crystal	space group	system	measured	method	remark	volume per atom [Å3/atom]
RuCoPd₂Si₈	#10	-	-	PET-OMat-S (machine-learned potential)	doubtful: it relaxed to a cell whose proportions differ from the given one's by over 8%	15
ordered Hf₀.₅Zr₀.₅O₂	#88	-0.8% uniaxial deformation along [001]	-	DFT (PBE)	-	11
CdHgSSe	P3m1	+1.6% uniaxial strain along [0001]	-	MACE-MPA-0 (machine-learned potential)	-	29
NbWS3Se	P3m1	-	-	rev-vdW-DF2	-	19
FeCd₁₃	#12	-3% uniaxial deformation along [010]	-	DFT (PBEsol)	-	20
PtTe	#186	-	PtTe (P63/mmc): volume 19.93 Å³/atom (diffraction)	DFT (PBEsol)	-	26
ordered HfSe₀.₅Te₁.₅	#156	at p = 6 GPa	-	PBE+D3(BJ)	-	25
Mo7CrN8	Cm	-1.5% biaxial strain in the (001) plane	-	DFT (PBE)	-	10
PtPdGeSi	#11	under biaxial strain of -1% in the (100) plane	-	TPSS	-	16
Mg₂AsTe₂	#194	-	-	PBE+D3(BJ)	-	24
SnGeSi₂O₈	#35	under biaxial strain of -2% in the (001) plane	-	MACE-MPA-0 (machine-learned potential)	-	9
GeSSe	#1	-	-	DFT (LDA)	-	24
KLiNb₂O₆	#146	-	-	DFT (LDA)	-	12
Au₅HBr₄	#139	-	-	DFT (LDA)	-	24
Au₃In	#221	-	Au3In (Pmmn): volume 17.98 Å³/atom (diffraction)	PET-MAD-S 1.6 (machine-learned potential)	-	19
Ta2SiGe	Pmmm	-	-	DFT (PBE)	-	16
SnPbSi₆	#160	-	-	DFT (PBE)	-	24
CuPt-type In₀.₅Ga₀.₅P	-	at p = 3 GPa	-	GFN1-xTB (tight binding)	-	23
cubic Na3SbSe4	I-43m	+1% biaxial strain in the (001) plane	unstrained Na3SbSe4 (I-43m): volume 26.38 Å³/atom (diffraction)	MACE-MPA-0 (machine-learned potential)	-	28
YbReMnSb₂	#156	at p = 1 GPa	-	DFT (PBE)	-	23
CuAu-ordered CuInTe2	P-4m2	-	CuInTe2 (I-42d): volume 29.33 Å³/atom (diffraction)	MS2	-	29
tin tetrachloride	#13	under biaxial strain of +1.6% in the (001) plane	-	PBE+D3(BJ)	-	28
fluorite PrO₂	-	-	volume 13.08 Å³/atom (diffraction)	DFT (PBEsol)	-	13
Ag₂TaSbO₆	#148	-	-	SevenNet-l3i5 (machine-learned potential)	-	12
parascandolaite (potassium magnesium fluoride)	-	-	volume 12.70 Å³/atom (diffraction)	r2SCAN+D3(BJ)-ATM	-	12
ordered Ni₂Ge₀.₅Si₀.₅	#26	under biaxial strain of -1.6% in the (100) plane	-	DFT (PBEsol)	-	11
W₂MoSe₉	#65	-	-	DFT (PBE)	-	33
TlGaPAs	Pmm2	-	-	DFT (PBE)	-	26
AgCu3In2	Amm2	+1.2% biaxial strain in the (001) plane	-	MACE-MPA-0 (machine-learned potential)	-	17
barium disulfide	#15	-	volume 29.04 Å³/atom (diffraction)	AM05	-	29
PbTiO3	R3m	+1% uniaxial strain along [0001]	unstrained PbTiO3 (P4mm): volume 12.63 Å³/atom (diffraction)	DFT (PBEsol)	-	12
Na3VO4	I-42m	-	-	DFT (PBEsol)	-	15